LaTeF [#129]
functional: r²SCAN
V/N: 24 Å³ per atom

RaPtO₃ [#186]
functional: r²SCAN
V/N: 16 Å³ per atom

Rb₂Gd₄Cu₄S₉ [#12]
functional: r²SCAN
V/N: 22 Å³ per atom
measured: volume 22.10 Å³/atom (diffraction)

Zr₃SnC [#63]
functional: r²SCAN
V/N: 19 Å³ per atom

Y₅Ge₃ [#140]
functional: r²SCAN
V/N: 25 Å³ per atom

Ta₃Mo₂Pd [#123]
functional: r²SCAN
V/N: 17 Å³ per atom

C5H4N2O4Zn [P21/c]
functional: r²SCAN+rVV10
V/N: 10 Å³ per atom
measured: volume 10.23 Å³/atom (298 K, diffraction)

RuI₂Cl₂ [#65]
functional: r²SCAN+rVV10
V/N: 28 Å³ per atom

V₄GeC₂Sb [#187]
functional: r²SCAN
V/N: 13 Å³ per atom

Na2Cu2PuS4 [C2/m]
functional: r²SCAN
V/N: 20 Å³ per atom

Ti₂V₂Ga [#12]
functional: r²SCAN
V/N: 15 Å³ per atom

C₆H₁₆CaN₁₄O₁₀ [#2]
functional: r²SCAN+rVV10
V/N: 10 Å³ per atom
measured: volume 10.54 Å³/atom (116 K, diffraction)

Y₆Mn₂In [#71]
functional: r²SCAN
V/N: 28 Å³ per atom

Co₁₄Al [#136]
functional: r²SCAN
V/N: 11 Å³ per atom

CsKNpO₄ [#107]
functional: r²SCAN
V/N: 20 Å³ per atom

Y4Ta2Ge3C3 [C2/c]
functional: r²SCAN
V/N: 18 Å³ per atom

Ba₃SrU₂O₉ [#5]
functional: r²SCAN+U
V/N: 17 Å³ per atom

RbPbNpCl₆ [#163]
functional: r²SCAN+U
V/N: 37 Å³ per atom

Ti₁₂In₃Sb [#47]
functional: r²SCAN
V/N: 18 Å³ per atom

YFe [#194]
functional: r²SCAN+rVV10
V/N: 23 Å³ per atom

Y₄C₂Te [#63]
functional: r²SCAN
V/N: 22 Å³ per atom

CN₅S₅O₃F [#2]
functional: r²SCAN+rVV10
V/N: 15 Å³ per atom
measured: volume 15.56 Å³/atom (diffraction)

CaMnF₄ [#15]
functional: r²SCAN+U
V/N: 13 Å³ per atom

SrCaCu₃ [#63]
functional: r²SCAN
V/N: 23 Å³ per atom